* monoclinic NaTlCd2Br6 in C2/c: r2SCAN+rVV10 calculated energy band gap 3.0 eV
* tetragonal CePd2Ge2 in I4/mmm: HSE06 hybrid DFT calculated energy band gap 0.0 eV
* orthorhombic NaNi4(PO4)3 in Pnnm: HSE06 hybrid DFT calculated energy band gap 4.4 eV
* BaBi2Nb2O9 in I4/mmm: HSE06 hybrid DFT calculated energy band gap 2.8 eV [experiment: band gap = 3.2 eV (powder, UV-visible absorption)]